Computed values

r²SCAN predicts that cubic MnNi5O8 (F-43m) has a net magnetization of 0.93 μB per atom.
PET-OMat-S (machine-learned potential) gives Ti3NiSi4 (Pm) (at 5 GPa) a cell volume per atom of 13.7 A^3/atom.
PBE+D3(BJ) gives trigonal HfTe2 (hafnium ditelluride) (P-3m1) (+2% biaxial strain in the (0001) plane, other dimensions held) a mean nearest-neighbour (NN) spacing of 2.888 Å, a shortest Te nearest-neighbour distance of 2.888 Å and a d_max from Te to its first coordination shell of 2.888 Å.
PBEsol gives C54 titanium disilicide (Fddd) (+0.5% biaxial strain in the (001) plane) an electronic DOS in a window of about ±0.2 eV centered on the Fermi energy of 0.373 states/eV per atom.
PET-OMAD-S (machine-learned potential) gives trigonal PbCd5Se6 (P3m1) (remark: without LO-TO splitting) a highest phonon wavenumber at q = 0 (without LO–TO splitting) of 195 cm^-1.
PBE predicts that rhombohedral ordered GeSe0.5Te0.5 (R-3m) (remark: doubtful: the gap is so narrow that the bands may be crossed or inverted) has a calculated electronic band gap of 0.10 eV.
r²SCAN predicts that a sheet of WS2 (+0.8% biaxial strain in its plane) has an electron affinity of 4.13 eV.
r²SCAN gives orthorhombic CsHgNiF6 (Imma) a net magnetization of 0.00 μB per atom.
LDA predicts that monoclinic Ni3PdGeSi3 (Pm) (on the lattice of Pt3PdGeSi3) has a calculated electronic band gap of 0.00 eV.
PBE predicts that orthorhombic B3AlP3Sb (Amm2) has an E_form of 0.16 eV/atom.
PBEsol gives monoclinic Si3CGe2 (Cm) a cell parameter a of 15.86 Å, a b of 3.623 Å, a c lattice constant of 7.361 Å, a ρ_calc of 3.908 g cm⁻³, a mean nearest-neighbour (NN) spacing of 2.110 Å and a β (conventional cell) of 103.9 deg.
r²SCAN gives monoclinic ordered Ge0.25Si0.75O2 (C2) a calculated direct band gap of 5.697 eV.
PBE+D3(BJ) gives wurtzite magnesium telluride (at 4 GPa) a cell volume per atom of 30.2 A^3/atom. When MgTe (P63mc) at ambient pressure is measured, the volume is 33.00 Å³/atom (diffraction).
LDA gives monoclinic Sc2GaAlO6 (Cm) a lowest zone-center optical phonon frequency (negative if imaginary) of 83.82 cm^-1.
EAM (force field) gives CoAg (P3m1) (-1.5% biaxial strain in the (0001) plane) a strain energy per atom of 5.378 meV/atom and a ⟨σ_∥⟩ (tension positive) of -4.143 GPa.
WC gives trigonal HfZr2N3 (P-3m1) (-2.4% uniaxial strain along [11-20]) a calculated electronic band gap of 0.00 eV.
PBEsol gives AgLiSe (P4/mmm) a lowest zone-center optical phonon frequency (negative if imaginary) of -66.70 cm^-1.
rev-vdW-DF2 gives rhombohedral V2WHf2C5 (R-3m) a cell volume per atom of 10.5 A^3/atom.
MACE-MPA-0 (machine-learned potential) gives trigonal CdPbTe2 (P3m1) a cell volume per atom of 42.5 A^3/atom.
PET-OMat-S (machine-learned potential) gives tetragonal ScNbGe4 (I422) (remark: without LO-TO splitting) a highest phonon wavenumber at q = 0 (without LO–TO splitting) of 318 cm^-1.
r²SCAN gives cubic Mo2Co (Fm-3m) (remark: not the ground state; doubtful) a largest local spin magnetic moment μ_spin of 1.242 μ_B.
PBE predicts that α-aluminum fluoride (+2% biaxial strain in the (0001) plane) has a strain energy per atom of 1.791 meV/atom and a ⟨σ_∥⟩ (tension positive) of 1.238 GPa.
PET-MAD-S 1.6 (machine-learned potential) predicts that monoclinic Ge2SiN4 (Cc) (at 4 GPa) has a cell volume per atom of 10.5 A^3/atom.
r²SCAN predicts that rhombohedral YLuO3 (R-3c) (on the lattice of LaLuO3) has a calculated direct band gap of 3.527 eV.